Computed values

Compound, Symmetry, Case, Functional, Remark, Result, expt.
stannite Cu2CdSnS4, I-42m, "Co substituting for Sn, 1 in 4", HSE06, "doubtful: the moment doesn't fit the electron count, so bands are partly filled on this k-mesh", theoretical widest gap near the Fermi level 1.056 eV; theoretical gap between filled and empty levels 0.000 eV; net spin moment of the cell 2.75 μB; largest spin moment on one atom 2.395 μB, undoped Cu2CdSnS4 (I-42m): band gap 1.38 eV
calcium lanthanum niobium oxide (Ca2LaNbO6), Pc, "point defect Ta_Nb, site fraction 1/4", HSE06, -, theoretical widest gap near the Fermi level 5.247 eV; theoretical gap between filled and empty levels 5.247 eV, -
haydeeite (MgH6Cu3O6Cl2), -, -, N12, -, theoretical widest gap near the Fermi level 2.330 eV; theoretical gap between filled and empty levels 0.362 eV, -
NaCl-type MgSe, -, "point defect Pt_Mg, site fraction 1/16", HSE06, -, theoretical widest gap near the Fermi level 1.667 eV; theoretical gap between filled and empty levels 1.667 eV, "undoped MgSe (zincblende, F-43m): band gap 4.0 eV"
lithium thallium gallium fluoride (LiTl2GaF6), P-3m1, "neutral point defect Va_Tl, simulation box of 30 atoms", LDA, -, theoretical widest gap near the Fermi level 3.657 eV; theoretical gap between filled and empty levels 0.274 eV, -
NaAgC2N2, R-3m, "point defect Au_Ag, site fraction 1/4", r2SCAN+D3(BJ), -, theoretical widest gap near the Fermi level 2.496 eV; theoretical gap between filled and empty levels 2.496 eV, -
Zn2SiO4-V, Imma, -, r2SCAN+D3(BJ)-ATM, -, theoretical widest gap near the Fermi level 3.017 eV; theoretical gap between filled and empty levels 3.017 eV, "Zn2SiO4 (willemite, R-3): band gap 5.4 eV"
magnesium lanthanum titanium oxide (MgLa2TiO6), C2/m, "point defect N_O (5-fold site), site fraction 1/18", HSE06, -, theoretical widest gap near the Fermi level 1.984 eV; theoretical gap between filled and empty levels 1.921 eV; net spin moment of the cell 1 μB; largest spin moment on one atom 0.677 μB, -
SrCaNI, P-6m2, "Br substituting for I (next to 6 Ca), 1 in 8", r2SCANh, -, theoretical widest gap near the Fermi level 3.173 eV; theoretical gap between filled and empty levels 3.173 eV, -
sodium scandium indium chloride (NaScIn2Cl6), R3, -, r2SCAN+rVV10, doubtful, theoretical widest gap near the Fermi level 3.232 eV; theoretical gap between filled and empty levels 3.232 eV, -
barium indium oxide (BaIn2O4), I41/amd, "point defect P_O, site fraction 1/16", PBEsol, -, theoretical widest gap near the Fermi level 0.637 eV; theoretical gap between filled and empty levels 0.000 eV, "undoped BaIn2O4 (monoclinic, P21/c): band gap 2.8 eV (powder, diffuse reflectance)"
Bi2Sb4Se3Te6, P3m1, "Pb substituting for Bi (next to 6 Te), 1 in 6", HSE06+D3(BJ), -, theoretical widest gap near the Fermi level 0.330 eV; theoretical gap between filled and empty levels 0.000 eV, -
2H-MoTe2, -, -, DD-PBE0, -, theoretical widest gap near the Fermi level 0.957 eV; theoretical gap between filled and empty levels 0.957 eV, "band gap 1.04 eV (unstrained, layered flake in photodetector)"
ordered K0.5Na0.5BiTi2O6, Amm2, "point defect Ge_Bi (site 2 of 2), site fraction 1/4", HSE06, -, theoretical widest gap near the Fermi level 1.873 eV; theoretical gap between filled and empty levels 1.873 eV; net spin moment of the cell 1 μB; largest spin moment on one atom 0.362 μB, -
barium copper fluoride (Ba2CuF6), Cmce, -, DSH, doubtful, theoretical widest gap near the Fermi level 9.621 eV, -
rubidium chromium fluoride (Rb2CrF5), P4/mmm, "point defect O_F (2-fold site), site fraction 1/20", HSE06, doubtful, theoretical widest gap near the Fermi level 2.817 eV, -